compound  symmetry  case  functional  remark  result  measured
InGa3B4O12  No. 155  -1.6% biaxial strain parallel to (0001)  MACE-MPA-0+D3(BJ) (machine-learned potential)  -  strain energy 7.562 meV atom⁻¹; mean biaxial stress (tension positive) -8.060 GPa  -
Cs2SiP2  No. 72  -  r²SCAN  -  calculated band gap 1.62 eV  -
SrNi9P5  P63/mmc  -  GGA-PBE  -  average volume per atom 13.2 Å³/atom  -
VMn5Co4  No. 123  -  revPBE  doubtful: it includes the strain energy of another functional's geometry  enthalpy of formation -0.04 eV per atom  -
TiInN2  P4/mmm  -  RPBE  -  calculated band gap 0.00 eV  -
Zn2PBr  P-6m2  -  SevenNet-0 (machine-learned potential)  -  polycrystalline shear modulus in the Voigt-Reuss-Hill approximation 16.75 GPa; polycrystalline Young's modulus (Hill) 45.54 GPa; second-order elastic constant C11 71.20 GPa; second-order elastic constant C12 54.76 GPa; second-order elastic constant C13 33.95 GPa; second-order elastic constant C33 99.05 GPa  -
CsCl-type cobalt monosilicide  No. 221  -  SCAN  without LO-TO splitting  highest-frequency Γ mode without LO–TO splitting 262 cm^-1  CoSi (B20 cubic, P213): highest zone-centre phonon = 423.4 cm⁻¹ (single crystal, 40 K, inelastic neutron scattering)
Hf3SSe4Te  No. 156  -  optB88-vdW  -  density of states N(E) averaged over approximately E_F ± 0.2 eV 0.144 states/eV per atom  -
Sn3SSe2  No. 164  using the Pb3SSe2 cell parameters  GGA-PBEsol  -  average nearest-neighbour interatomic distance 3.004 Å; average nearest-neighbor distance at the 6-coordinate Sn site 3.018 Å  -
BiGaS3  -  atomically thin sheet  PBE+D3(BJ)  -  EA 4.24 eV  -
CoPt2Ni  No. 65  +1% biaxial strain parallel to (010)  LDA  -  density of states N(E) averaged over approximately E_F ± 0.2 eV 1.402 states/eV per atom; mean Fermi speed 2.799 10⁵ m/s; spin polarization near the Fermi level -50.68 %; maximum local spin moment 1.775 Bohr magnetons  -
AlB3N2As2  No. 25  -  LDA  -  electron effective mass 0.46 m_0  -
aluminum orthotantalate  No. 119  -  AM05  -  enthalpy of formation -2.81 eV per atom  -
PbCdGeS4  No. 82  (001) plane strained biaxially by +2.4%, remaining dimensions unchanged  HSE06@PBE  -  calculated min. direct gap 3.092 eV  -
LiNbMoO6  No. 146  -  PET-OMat-S (machine-learned potential)  -  second-order elastic constant C44 13.76 GPa; Poisson's ratio (Voigt–Reuss–Hill average) 0.305; longitudinal acoustic velocity (polycrystalline average) 4.704 km/s; speed of sound (shear waves, polycrystal) 2.491 km/s; Debye temperature from elastic wave velocities 358.9 K  -
ZrVC2  No. 12  -  r²SCAN  -  smallest first-neighbour distance of carbon 2.148 Å; longest C–X distance (X = first-shell neighbor) 2.341 Å  -